bismuth telluride (No. 164), biaxial ε∥ = -2%, (0001) plane by PET-OMAD-S+D3(BJ) (machine-learned potential) -> mean atomic volume 31.3 A^3/atom; vs experiment: unstrained Bi2Te3 (R-3m): volume = 33.87 Å³/atom (diffraction)
Sc2PdAg (Fm-3m) by HSEsol -> mean atomic volume 18.5 A^3/atom
A15 Mo3Ga (No. 223) by PBEsol -> mean atomic volume 14.8 A^3/atom; vs experiment: volume = 15.05 Å³/atom (45 K, diffraction)
YScCu2O4 (No. 164), biaxial ε∥ = -2.4%, (0001) plane by SevenNet-l3i5 (machine-learned potential) -> mean atomic volume 13.9 A^3/atom
CuBi2PtO6 (R3) by MACE-MPA-0 (machine-learned potential) -> mean atomic volume 13.1 A^3/atom
Y4Hf2As5P (No. 8), [010] axis strained uniaxially by +2.4% by MACE-MPA-0 (machine-learned potential) -> mean atomic volume 22.7 A^3/atom
ScMn2Sn2 (No. 139) by r2SCAN (remark: not the ground state; doubtful) -> mean atomic volume 21.4 A^3/atom
HfZrGe2O8 (P-42m) by HSE06 -> mean atomic volume 10.5 A^3/atom
ordered Hg0.4Cd0.6Te (No. 160) by Stillinger-Weber (force field) -> mean atomic volume 33.9 A^3/atom
HfW2N3 (No. 11) by mBEEF -> mean atomic volume 10.4 A^3/atom
ScHfNi4Si2 (No. 38) by r2SCAN+rVV10 -> mean atomic volume 13.3 A^3/atom
RbCuF6 (No. 148) by MS1 -> mean atomic volume 15.5 A^3/atom
GaAl5P4As2 (No. 8) by r2SCAN -> mean atomic volume 21.2 A^3/atom
YUO4 (No. 123) by r2SCAN -> mean atomic volume 12.6 A^3/atom
Hf3TeS5 (No. 157) by PET-OMAD-S+D3(BJ) (machine-learned potential) -> mean atomic volume 21.8 A^3/atom
C2H5N7O4 (P21/c), at 1.5 GPa by HSE06+D3(BJ) -> mean atomic volume 8.9 A^3/atom; vs experiment: C2H5N7O4 (P21/c) at ambient pressure: volume = 9.37 Å³/atom (153 K, diffraction)
wurtzite InAs (P63mc), +1% uniaxial strain along [0001] by optB88-vdW -> mean atomic volume 29.7 A^3/atom; vs experiment: unstrained InAs (F-43m): volume = 27.79 Å³/atom (diffraction)
AlPS2 (No. 13) by OFR2 -> mean atomic volume 18.5 A^3/atom
strontium pyrotantalate (No. 36), biaxial ε∥ = +3%, (001) plane by r2SCAN -> mean atomic volume 14.6 A^3/atom; vs experiment: unstrained Sr2Ta2O7 (Cmc21): volume = 13.84 Å³/atom (diffraction)
SbS (No. 164), biaxial ε∥ = -1%, (0001) plane by LDA -> mean atomic volume 23.7 A^3/atom
Li2BiSbS2Cl4 (Amm2) by r2SCAN+D3(BJ) (remark: doubtful: two programs disagree under rev-vdW-DF2) -> mean atomic volume 21.4 A^3/atom
titanium carbide (No. 194), P = 2 GPa by PBEsol -> mean atomic volume 10.4 A^3/atom; vs experiment: TiC (Fm-3m) at ambient pressure: volume = 10.13 Å³/atom (diffraction)
Ag4Pb (No. 12) by PBEsol (remark: doubtful: the cells may differ in a second way, such as a distortion that only some of them made, so their differences needn't come from the stated change) -> mean atomic volume 18.9 A^3/atom
ZrTi2Pt2NiGe3 (No. 8) by HSE06 -> mean atomic volume 17.2 A^3/atom